{"formula": "orthorhombic La₃RhS₆ (lanthanum rhodium sulfide)", "sg": "Pnnm", "case": "no spin", "xc": "r2SCAN+rVV10", "cell volume per atom [Å³/atom]": 22}
{"formula": "monoclinic Cu₄O₆SeF₂", "sg": "C2", "xc": "r2SCAN+U", "cell volume per atom [Å³/atom]": 13}
{"formula": "SrO2", "sg": "C2", "xc": "DFT-r2SCAN", "cell volume per atom [Å³/atom]": 15, "experiment": "SrO2 (I4/mmm): volume = 13.76 Å³/atom (diffraction)"}
{"formula": "hexagonal Y₂TaTe₅ (yttrium tantalum telluride)", "sg": "P6₃/mmc", "xc": "r2SCAN+rVV10", "cell volume per atom [Å³/atom]": 32}
{"formula": "Sr2Ni15Cu2", "sg": "R-3m", "xc": "DFT-r2SCAN", "cell volume per atom [Å³/atom]": 13}
{"formula": "Sc6Ir2B", "sg": "P21/c", "xc": "DFT-r2SCAN", "cell volume per atom [Å³/atom]": 19}
{"formula": "orthorhombic YFeSi₂ (yttrium iron silicide)", "sg": "Cmcm", "xc": "DFT-PBEsol", "cell volume per atom [Å³/atom]": 16}
{"formula": "monoclinic Mg₃N₂ (magnesium nitride)", "sg": "C2/m", "xc": "DFT-r2SCAN", "cell volume per atom [Å³/atom]": 12}